Computed values

Rh4Pd, (001) surface slab, ≈14-Å-thick layer, film plane {110} in the underlying cubic frame, outermost Rh exchanged for Pt
functional: r2SCAN
WF: 5.37 eV

TiTa2VSi8 [C2], neutral Ti-on-Si antisite (next to 2 Si, 4 Ta and 2 V), 36-atom cell
functional: MS0
density of states within about 0.4 eV of the Fermi energy: 0.416 states/eV per atom

Ag2PdO2 [C2/m]
functional: r2SCAN
heat of formation: -0.30 eV per atom

AgVF6 [P4_2/mcm], neutral Vac(F) defect (site 2 of 2), simulation box of 32 atoms
functional: DD-PBE0
remark: doubtful
calculated largest spacing between adjacent energy levels near the Fermi level: 2.335 eV

(10-10)-oriented YNi2Ge surface [P6_3/mmc], 10.5 Å thick
functional: PBEsol
WF: 3.50 eV

(0 1 0)-oriented Li2BrI surface [Cm], 4.3 Å thick
functional: GW (G0W0@PBE)
remark: doubtful
calculated minimum direct energy gap: 8.012 eV

ScAuAg, (100) surface slab, ca. 9 Å thick
functional: r2SCAN
WF: 3.83 eV

(1 0 0)-oriented CaPt2GaSi surface [P4/nmm], 8.3 Å thick
functional: HSE12s
calculated energy gap: 0.00 eV

Rb2TeO2F4 [I4/m], Sr(Rb) defect, 1 out of 8
functional: rev-vdW-DF2
remark: doubtful: it includes the strain energy of another functional's geometry
substitutional energy: -2.36 eV

Cd3Hg3Se2Te4 [P1], neutral H(i) defect, 24-atom cell, μi = μi(pure element)
functional: LDA
remark: doubtful: it includes the strain energy of another functional's geometry
formation energy: 0.72 eV

MgZnGa [P-6m2]
functional: r²SCAN+D3(BJ)
density of states within about 0.2 eV of the Fermi energy: 0.283 states/eV per atom
average vF: 12.19 10⁵ m/s

Li2La4AgAuO4Se4 [I-42m]
functional: PBEsol
cell volume per atom: 18.7 A^3/atom

zinc-blende InAs [F-43m], Te substituting for In, 1 in 16
functional: HSE06
calculated largest spacing between adjacent energy levels near the Fermi level: 0.480 eV
calculated ε(lowest unoccupied) − ε(highest occupied): 0.000 eV
observed: undoped InAs (F-43m): band gap = 0.35 eV (298 K)

ZrAu2 [I4/mmm]
functional: r²SCAN+SOC
heat of formation: -0.67 eV per atom

Sr2Pd4PAs3 [P-4m2], Si substituting for As (5-fold site), 1 in 12
functional: r2SCAN
density of states within about 0.4 eV of the Fermi energy: 0.455 states/eV per atom

Cs2CuNbS4 [Fddd]
functional: r2SCAN
cell volume per atom: 31.3 A^3/atom

WPt2Ge3 [Pmc21], (110) surface, 10.1 Å film
functional: LDA
calculated energy gap: 0.00 eV

(0 0 1)-oriented Ta6Cr5Mn surface [Immm], 6.5 Å thick
functional: SevenNet-0 (machine-learned potential)
surface formation energy: 3.27 J m-2

InSiO3 [P-31m]
functional: PBEsol
strong-absorption onset (α = 10 μm⁻¹): 3.235 eV
reflectance at 589 nm: 14.21 %
RI at 589 nm: 2.208
optical extinction coefficient at a wavelength of 589 nm: 0.061
RI at 193 nm: 1.986
optical extinction coefficient at a wavelength of 193 nm: 0.619

LaRuFeP2 [I-4m2], (100) surface, 7.8 Å film
functional: HSE06
remark: doubtful: it includes the strain energy of another functional's geometry
surface formation energy: 1.78 J m-2

Nb2AlC MAX phase
functional: r²SCAN+rVV10
density of states within about 0.4 eV of the Fermi energy: 0.335 states/eV per atom

InGa3P3As [Amm2], Ge(Ga) defect (next to 1 As and 3 P), 1 out of 12
functional: rev-vdW-DF2
remark: doubtful: it includes the strain energy of another functional's geometry
substitutional energy: 1.26 eV

(0 1 0)-oriented Sc4BBr3Cl2 surface [C2/m], 5.4 Å thick
functional: r²SCAN+SOC
remark: doubtful: it includes the strain energy of another functional's geometry
surface formation energy: 0.96 J m-2

Pb6STeSe4 [Cm]
functional: PBEsol
heat of formation: -0.50 eV per atom

MgSc2Co [P4/mmm], Zr(Sc) defect, 1 out of 16
functional: r²SCAN+rVV10
remark: doubtful: it includes the strain energy of another functional's geometry
substitutional energy: 0.32 eV

NiPt [C2/m]
functional: HISS
density of states within about 0.4 eV of the Fermi energy: 0.324 states/eV per atom
spin polarization near EF: -27.41 %
largest local spin magnetic moment μ_spin: 1.317 Bohr magnetons
observed: Ni0.5Pt0.5 (alloy, Fm-3m): ordered moment = 0.28 μB (for Ni, magnetic diffuse neutron scattering)

Sr2Ti3O8 [C2/m], Ta substituting for Ti (site 2 of 2), 1 in 6
functional: HSE06
calculated largest spacing between adjacent energy levels near the Fermi level: 3.309 eV
calculated ε(lowest unoccupied) − ε(highest occupied): 0.507 eV
M_tot per cell: 1 Bohr magnetons
largest local spin magnetic moment μ_spin: 0.688 Bohr magnetons

Pd3NiSi4 [Pm], neutral Si(Pd) defect (site 3 of 3), simulation box of 32 atoms
functional: r2SCAN
density of states within about 0.4 eV of the Fermi energy: 0.288 states/eV per atom

NiAgCu2In2 [P3m1], Pd(Ag) defect, 1 out of 6
functional: LDA
remark: doubtful: it includes the strain energy of another functional's geometry
substitutional energy: -0.68 eV

Ba4Ag3Al [Pmm2]
functional: GAM
remark: doubtful: it includes the strain energy of another functional's geometry
heat of formation: 0.13 eV per atom

(11-20)-oriented PdAuSnBi surface [P3m1], 6.4 Å thick
functional: BLYP
remark: doubtful: it includes the strain energy of another functional's geometry
surface formation energy: 0.51 J m-2

K2ThSnSe4 [P2/m], neutral H(i) defect, simulation box of 32 atoms
functional: r2SCAN
remark: doubtful
M_tot per cell: 0.490 Bohr magnetons
largest local spin magnetic moment μ_spin: 0.053 Bohr magnetons